When Ag5Pb2O6 in P-31m is calculated with r²SCAN+SOC, the average DOS within approximately ±0.4 eV of the Fermi level is 0.096 states/eV per atom.

When a (11-20)-oriented alpha-sodium aluminate surface (8.6 Å thick layer) is calculated with HSE06, the IP is 6.13 eV.

When a (100)-oriented WMo5 surface in No. 12 (15.4 Å thick layer) is calculated with SevenNet-0 (machine-learned potential), the γ_surf is 2.82 J/m2.

We ran r2SCAN on neutral antisite Pt on the Ti sublattice in half-Heusler TiPtGe in No. 216 (24-atom supercell, referenced to the pure elements) (remark: doubtful: it includes the strain energy of another functional's geometry) and found that its defect formation energy is 4.23 eV.

When a (11-20)-oriented ordered Cd0.5Zn0.5Se0.5Te0.5 surface in No. 156 (8.7 Å thick layer) is calculated with HSE03, the IP is 5.88 eV.

When NaAgSc2Te2Se2 in P4/mmm is calculated with PET-MAD-S 1.6 (machine-learned potential), the bulk modulus is 66 GPa.

When a (010)-oriented TiPtSi surface in No. 62 (3.8 Å thick layer) is calculated with PBE, the vacuum work function is 4.43 eV.

When a neutral vacancy on the Ga sublattice in wurtzite gallium phosphide (supercell size: 36 atoms) is calculated with PBE (remark: doubtful: the moment doesn't fit the electron count, so bands are partly filled on this k-mesh), the cell spin magnetic moment is 0.661 μ_B and the maximum atom-resolved spin moment is 0.076 μ_B.

When In at the Cd position in CdPtF6 in No. 148 (1 out of 4) is calculated with PBE, the substitutional energy is -0.37 eV.

When InAlSbBi in No. 160 is calculated with SevenNet-0 (machine-learned potential) (remark: without LO-TO splitting), the ω_max(Γ) is 254 1/cm.

When a (11-20)-oriented ordered InP0.5Sb0.5 surface in No. 156 (4.4 Å thick layer) is calculated with r2SCAN, the electron affinity is 3.61 eV.

We ran PBE on LuIn2GaO6 in R3 and found that its lattice parameter a is 5.464 Å and its lattice constant c is 14.60 Å.

When a (100)-oriented ordered W0.5Mo1.5N surface in No. 44 (4.2 Å thick layer) is calculated with PET-OMAD-S (machine-learned potential), the γ_surf is 2.09 J/m2.

We ran PBEsol on a (010)-oriented MnP-type palladium monogermanide surface (5.3 Å thick layer) and found that its mean nearest-neighbor separation is 2.458 Å, its film thickness measured between the outermost atomic centers is 3.352 Å and its shortest interatomic distance is 2.455 Å.

When a (100)-oriented CoAgSn2 surface in No. 31 (7.8 Å thick layer) is calculated with PBEsol, the vacuum work function is 4.11 eV.

When Sn at the Ti position in ordered Zr0.5Ti0.5Se1.5Te0.5 in No. 6 (1 out of 4) is calculated with rev-vdW-DF2, the substitutional energy is 2.69 eV.

When a two-dimensional crystal of paraguanajuatite (bismuth selenide) (1L nanosheet) is calculated with HSE06@PBE, the calculated minimum direct energy gap is 1.756 eV. As measured, Bi2Se3 (tetradymite-type layered, R-3m) has an optical gap of 0.58 eV (few layers, film, 4 layers, optical absorption).

We ran WC on strontium zirconate (SrZrO3) in No. 127 (remark: doubtful: it includes the strain energy of another functional's geometry) and found that its enthalpy of formation is -3.37 eV atom⁻¹. Experimentally, SrZrO3 (Pnma) has a formation enthalpy of -3.6634 eV/atom (298 K).

When a (001) slab of copper (Cu) (thickness ~7 Å, Co replacing the outermost Cu atoms) is calculated with PBE, the net spin moment is 0.92 Bohr magnetons per atom.

We ran PET-OMat-S+D3(BJ) (machine-learned potential) on Sn2GeN4 in No. 11 and found that its enthalpy of formation is 0.07 eV atom⁻¹.

We ran GLLB-SC on Ge2SnN4 in Cc and found that its me* is 0.16 m₀.

We ran PBE on a (11-20)-oriented PtCuAl3 surface in No. 156 (6.4 Å thick layer) and found that its γ_surf is 1.19 J/m2.

We ran vdW-DF-C09 on Hf2Se3Te in Cm and found that its calculated band gap is 0.00 eV.

We ran r2SCAN on a neutral interstitial Li atom in ordered In0.75Ga0.25P0.125As0.875 in No. 6 (supercell size: 32 atoms) and found that its maximum atomic displacement in the host lattice is 0.085 Å.

When a two-dimensional crystal of NiClI in No. 160 (1L nanosheet) is calculated with revPBE, the net spin moment is 0.67 Bohr magnetons per atom.

When the (111) surface of CaCl2 in Fm-3m (7.6 Å film) is calculated with HSE06@PBE, the electron affinity is 1.73 eV.

We ran PET-OMat-S (machine-learned potential) on GdInN2 in No. 166 and found that its Hill-averaged shear modulus GH is 63.66 GPa, its VRH Young's modulus is 165.7 GPa, its elastic constant C11 is 262.2 GPa, its elastic constant C12 is 95.65 GPa, its elastic constant C13 is 74.51 GPa and its elastic constant C33 is 238.8 GPa.

We ran LDA (VWN) on a two-dimensional crystal of silicon ditelluride (SiTe2) in No. 164 (2 layers thick) and found that its average DOS within approximately ±0.2 eV of the Fermi level is 0.485 states/eV per atom.

When In2Ga2P3Bi in No. 8 is calculated with LDA (remark: doubtful: it includes the strain energy of another functional's geometry), the enthalpy of formation is -0.15 eV atom⁻¹.

When a neutral vacancy on the N sublattice (next to 1 Si) in zinc silicon nitride (ZnSiN2) in No. 156 (36-atom supercell, referenced to the pure elements) is calculated with PBE, the defect formation energy is 1.51 eV.

When a (11-20)-oriented w-boron nitride surface (7.6 Å thick layer) is calculated with HSE06@PBE, the calculated minimum direct energy gap is 5.739 eV. In the lab, BN (hexagonal (h-BN), P63/mmc) shows a smallest direct gap of 6.45 eV (film, doped, 300 K, photocurrent excitation spectroscopy).

We ran PBEsol on MgHgZn2S4 in P3m1 and found that its cell volume per atom is 21.5 A^3/atom.